Simulation summary

compound	symmetry	system	functional	remark	result	experiment
tetragonal Nb₅Fe₄Si₄	I4/m	neutral Nb-on-Fe antisite defect, 26 atoms/cell	r²SCAN+rVV10	-	density of states N(E) averaged over approximately E_F ± 0.4 eV 0.599 states/eV per atom	-
tetragonal U₂Pt₂In (100) surface	P4₂/mnm	d_slab = 3.7 Å	GGA-PBEsol	-	surface energy 1.78 J m⁻²	-
Mg3Y3PtSi2	P-62m	neutral Si interstitial, 27-atom cell	sX-LDA	-	density of states N(E) averaged over approximately E_F ± 0.4 eV 0.358 states/eV per atom	-
tetragonal FeGa₄Al	I4/mcm	Cd at the Al position, substituted fraction x = 1/4	HSE06	-	density of states N(E) averaged over approximately E_F ± 0.4 eV 0.307 states/eV per atom; spin polarization around the Fermi energy -21.84 %; net spin magnetic moment per cell 8.768 μB; maximum atom-resolved spin moment 2.605 μB	-
Mg6CuZn	I4/mmm	-	GGA-PBEsol	without LO-TO splitting	maximum zone-center phonon frequency (no LO-TO splitting) 258 cm⁻¹	-
monoclinic Ni₃Se₄O₁₀Cl₂	C2/m	Fe at the Ni position (site 1 of 2), 11.1% Fe doping	DSH	not the ground state	calculated largest energy gap near the Fermi level 4.965 eV; calculated E_LUMO − E_HOMO 4.965 eV; net spin magnetic moment per cell 20 μB; maximum atom-resolved spin moment 3.713 μB	-
rhombohedral Mg₂Ti₃AlS₈	R3̄m	Au at the Mg position, substituted fraction x = 1/4	PBEsol+DMFT	-	long-time d-shell moment in the paramagnet (maximum over sites) 0.636 μB; largest instantaneous d-shell moment m_inst 1.534 μB	-
Nb2WMo	P4/mmm	(110) surface, 6.8 Å film	GGA-PBEsol	-	surface energy 3.04 J m⁻²	-
CaCdI4	C2/m	sheet, 2 layers	r²SCAN+D3(BJ)	-	IP 6.87 eV	-
Sc6Sb2P	P-62m	neutral Sb vacancy, 27-atom cell	GGA-PBEsol	doubtful: the average over energy may be far from the value at the Fermi level itself, and can even change the other way	density of states N(E) averaged over approximately E_F ± 0.4 eV 1.208 states/eV per atom	-
cubic V₆RhGa	Pm3̄	Fe at the Rh position, substituted fraction x = 1/4	GGA-PBEsol	-	substitutional energy 0.47 eV	-
Rh2MoWO10	Pmm2	-	r²SCAN	doubtful: the cell and its end members may not have kept one structure	mixing energy relative to RhMoO₅ and RhWO₅ in the Pmma structure -0.703 meV atom⁻¹	-
tetragonal Pt (platinum)	I4/mmm	(110)-oriented surface, d_slab = 7.1 Å	GGA-PBEsol	-	density of states N(E) averaged over approximately E_F ± 0.2 eV 1.739 states/eV per atom	-
triclinic bismuth niobate	-	H at the O position (site 8 of 8), 3.12% H doping	HSE06	-	calculated largest energy gap near the Fermi level 3.542 eV; calculated E_LUMO − E_HOMO 0.000 eV	undoped BiNbO4 (P-1): band gap = 3.36 eV (powder, diffuse reflectance)
MoTaNbAlC3	Pm	-	r²SCAN	-	volume per atom 11.6 Å3/atom	-
tetragonal CrBr₂ (chromium(II) bromide)	P4₂/mnm	-	PBEsol+U	-	maximum atom-resolved spin moment 3.596 μB	-